DFT results

Formula, Space group, Case, Functional, Remark, Workfunction [eV], expt.
orthorhombic ScCoSi(010), Pnma, d_slab = 4.0 Å, GGA-PBE, -, 2.99, -
Ba2AlAs, -, "film, in (010) orientation,, approximately 8 Å thick, indexed in the ordered unit cell, with Sn on the outermost Al sites", GGA-PBE, -, 3.13, -
graphite (C), P63/mmc, "sheet, 2 layers", r²SCAN, doubtful, 4.35, "C (P63/mmc): work function = 4.8 eV (film, 7 layers, Kelvin probe force microscopy in ultra-high vacuum)"
orthorhombic Ti2MoSi6(001), C222, d_slab = 6.5 Å, GGA-PBEsol, -, 3.71, -
rhombohedral PdNi4(10-11), R-3m, d_slab = 6.7 Å, GGA-PBE, -, 4.77, -
orthorhombic In2GaTe3(100), Immm, d_slab = 8.7 Å, PW91, -, 4.68, -
BaCoNiAs2, I-4m2, "(100) surface, 7.9 Å film", GGA-PBEsol, -, 3.58, -
monoclinic TaNb4Ru5(100), C2/m, d_slab = 13.2 Å, r²SCAN, -, 3.95, -